Calculated properties

tetragonal strontium silver gold arsenide (Sr2AgAu3As4) in No. 115
functional: DFT-r2SCAN
calculated band gap E_g: 0.0 eV

cubic antiperovskite Mg3SbN
functional: DFT-HSE06
calculated band gap E_g: 1.4 eV
experiment: Mg3SbN (Pm-3m): smallest direct gap = 1.3 eV (film, 295 K, optical absorption onset)

YHfAg4 in P4/mmm
functional: DFT-r2SCAN
calculated band gap E_g: 0.0 eV

hexagonal intermetallic LaNi3Pd2 in No. 191
functional: DFT-r2SCAN
calculated band gap E_g: 0.0 eV

orthorhombic barium gallium titanium selenide (Ba2GaTiSe5) in No. 36
functional: DFT-HSE06
calculated band gap E_g: 1.8 eV

orthorhombic potassium sodium titanium fluoride (K2NaTiF6) in No. 71
functional: r²SCAN+U
calculated band gap E_g: 2.0 eV

YMg2P2 in P-3m1
functional: DFT-r2SCAN
calculated band gap E_g: 0.0 eV

monoclinic Ca3As2F in No. 15
functional: DFT-HSE06
calculated band gap E_g: 1.4 eV

monoclinic lanthanum yttrium sulfide (LaY3S6) in No. 11
functional: DFT-HSE06
calculated band gap E_g: 1.9 eV

GdZnAlGe2 in P3m1
functional: DFT-HSE06
calculated band gap E_g: 0.0 eV

Ra2EuBiO6 in R-3
functional: DFT-HSE06
calculated band gap E_g: 3.3 eV

monoclinic C8H5NO in No. 14
functional: r²SCAN+rVV10
calculated band gap E_g: 2.9 eV
experiment: C8H5NO (P21/c): optical gap = 1.7 eV (film, UV-vis absorption edge)

BaSrZnS3 in Pnma
functional: r²SCAN+rVV10
calculated band gap E_g: 2.5 eV

trigonal cesium calcium erbium chloride (CsCaErCl6) in No. 149
functional: DFT-HSE06
remark: 4f levels left out
calculated band gap E_g: 7.1 eV

rhombohedral cesium zinc beryllium fluoride (CsZnBe2F8) in No. 148
functional: DFT-HSE06
calculated band gap E_g: 0.6 eV

monoclinic intermetallic Rh2Pt8Sn in No. 12
functional: DFT-HSE06
calculated band gap E_g: 0.0 eV

BaNdZn3GaO7 in P63mc
functional: DFT-HSE06
remark: 4f levels left out
calculated band gap E_g: 3.9 eV

monoclinic calcium lead hafnium oxide (Ca2PbHfO6) in No. 14
functional: DFT-HSE06
calculated band gap E_g: 3.9 eV

monoclinic Ag2HgGeS4 in No. 7
functional: DFT-HSE06
calculated band gap E_g: 1.5 eV

monoclinic sodium thorium protactinium telluride (Na2ThPa2Te6) in No. 12
functional: r²SCAN+rVV10
calculated band gap E_g: 0.0 eV

monoclinic Co2GeTa4Se12 in No. 12
functional: DFT-HSE06
calculated band gap E_g: 0.0 eV

monoclinic palladium(II) acetate in No. 11
functional: r²SCAN+rVV10
calculated band gap E_g: 0.9 eV

orthorhombic palladium ditelluride in No. 58
functional: DFT-HSE06
calculated band gap E_g: 0.0 eV
experiment: PdTe2 (P-3m1): band gap = 0 eV (a metal, no gap)

monoclinic barium tin fluoride (BaSn2F6) in No. 15
functional: DFT-HSE06
calculated band gap E_g: 4.9 eV